| compound | symmetry | system | theory | remark | result | experiment |
|---|---|---|---|---|---|---|
| WVSTe3 | P3m1 | - | DFT (LDA) | - | D(E) averaged from about 0.4 eV below to about 0.4 eV above EF 0.488 states/eV per atom | - |
| CrPt3 | #139 | ↑↑↓↓ spin order | DFT-PBEsol | - | theoretical electronic band gap 0.00 eV | - |
| Zr2PtS2Se4 | P3m1 | - | r²SCAN+D3(BJ) | - | theoretical Eg^dir 0.855 eV | - |
| RhPbS | P21/c | - | MS-PBEl | - | power reflection coefficient at 589 nm 52.87 %; n(589 nm) 4.074; k at 589 nm 2.971; n(193 nm) 1.375; k at 193 nm 1.796 | - |
| Ti2CoPt2CuAl2 | #115 | shear strain of +3% between the [001] and [100] directions | DFT-r2SCAN | not the ground state | D(E) averaged from about 0.2 eV below to about 0.2 eV above EF 0.277 states/eV per atom; spin polarization ratio near the Fermi energy 11.47 %; largest local magnetic moment (spin contribution) 1.710 μ_B | - |
| SrC6 | #221 | lattice parameters set to SrB6 values | DFT-r2SCAN | - | D(E) averaged from about 0.2 eV below to about 0.2 eV above EF 0.378 states/eV per atom | - |
| K2CuC2O6 | #43 | under 6 GPa | DFT-PBEsol | doubtful: the result may have an error that comes from the set-up or the analysis | hole effective mass (harmonic mean over directions) 5.050 m_0 | - |
| Lu6TaO12 | #148 | ε_biax = -1% in the (0001) plane | DFT-r2SCAN | - | out-of-plane strain normal to (0001) 0.699 % | - |
| V3Cr2Al | #123 | - | DFT-r2SCAN | - | theoretical electronic band gap 0.00 eV | - |
| C9H5N | P-1 | at 0.5 GPa | HSE06+D3(BJ) | - | theoretical electronic band gap 3.78 eV | - |
| Cd3STe2 | #156 | - | DFT-PBEsol | - | shear modulus (VRH average) 13.75 GPa; Hill-averaged Young's modulus 37.48 GPa; elastic stiffness coefficient c11 64.35 GPa; elastic stiffness coefficient c12 37.89 GPa; elastic stiffness coefficient c13 32.51 GPa; elastic stiffness coefficient c33 76.09 GPa | - |
| HfSn2SSe5 | #156 | - | DFT (LDA) | - | theoretical Eg^dir 0.876 eV | - |
| Ag3Cd2SbO6 | #12 | - | DFT-HSE06 | - | theoretical Eg^dir 1.568 eV | - |
| ScGe2BiTe5 | #156 | ε_biax = -3% in the (0001) plane | B1WC | - | theoretical electronic band gap 0.92 eV | - |
| Zr3AlP | #63 | - | DFT-r2SCAN | - | lowest Γ-point phonon frequency excluding acoustic modes (imaginary reported as negative) 86.78 cm⁻¹ | - |
| SnBr2 | Pnma | +3% uniaxial strain along [001], other dimensions held | r²SCAN+rVV10 | - | average nearest-neighbor distance 2.806 Å; shortest Sn–neighbor distance in the first coordination shell 2.770 Å; maximum first-shell Sn–neighbour separation r_max 3.767 Å | - |
| AsSbSTe2 | Cm | - | vdW-DF-C09 | - | D(E) averaged from about 0.2 eV below to about 0.2 eV above EF 0.122 states/eV per atom | - |
| W2RuPd2Si4 | #156 | - | DFT (LDA) | - | D(E) averaged from about 0.2 eV below to about 0.2 eV above EF 0.393 states/eV per atom | - |
| Au3VSSe3 | #160 | - | PET-OMat-S+D3(BJ) (machine-learned potential) | - | lowest Γ-point phonon frequency excluding acoustic modes (imaginary reported as negative) 17.03 cm⁻¹ | - |
| Zn3Hg3S4Te2 | P3m1 | on the lattice of Cd3Hg3S4Te2 | DFT-r2SCAN | - | average nearest-neighbor distance 2.583 Å; average nearest-neighbor distance at the 4-coordinate Zn site 2.595 Å | - |
| KNdSe2 | #166 | - | MACE-MPA-0 (machine-learned potential) | - | volume per atom 31.8 Å^3/atom | - |
| YSc2Ge4 | #71 | - | DFT-PBEsol | - | Debye temperature derived from elastic moduli 317.0 K | - |
| krypton | #229 | - | HSE06+D3 | - | volume per atom 57.6 Å^3/atom | - |
| YbMn2Sn2 | #139 | lattice parameters set to YbMn2Ge2 values | DFT-r2SCAN | 4f moments left out | D(E) averaged from about 0.2 eV below to about 0.2 eV above EF 0.572 states/eV per atom; spin polarization ratio near the Fermi energy -12.71 %; largest local magnetic moment (spin contribution) 3.378 μ_B | - |
| ZrSe2 | R-3m | - | HSE06+D3 | - | volume per atom 26.7 Å^3/atom | - |
| germanium-III | - | ε_biax = -1.5% in the (100) plane | DFT-PBEsol | - | threshold energy for strong absorption (10 per micrometer) 0.966 eV; power reflection coefficient at 589 nm 65.49 %; n(589 nm) 5.995; k at 589 nm 4.533; n(193 nm) 0.754; k at 193 nm 2.535 | unstrained Ge (diamond, Fd-3m): refractive index = 4 (298 K) |
| SnSi5 | #156 | - | DFT-r2SCAN | - | heat of formation 0.13 eV atom⁻¹ | - |
| Ba2LuBiAu2Te6 | #12 | - | DFT-PBEsol | - | hole effective mass (harmonic mean over directions) 0.352 m_0 | - |
| BeCu2GeSe4 | #121 | - | DFT-PBEsol | - | volume per atom 20.0 Å^3/atom | - |
| Na2CuBi3ZrS8 | C2/m | - | DFT-PBEsol | - | average electron effective mass 0.26 m_0 | - |
| C7H3ClN2O2 | P-1 | - | HSE06+D3 | - | volume per atom 12.7 Å^3/atom | volume = 12.91 Å³/atom (294 K, diffraction) |
| carbon dioxide phase III | - | under uniaxial strain of -2.4% in the [100] direction | HSE06+D3 | - | maximum first-shell C–neighbour separation r_max 1.162 Å | - |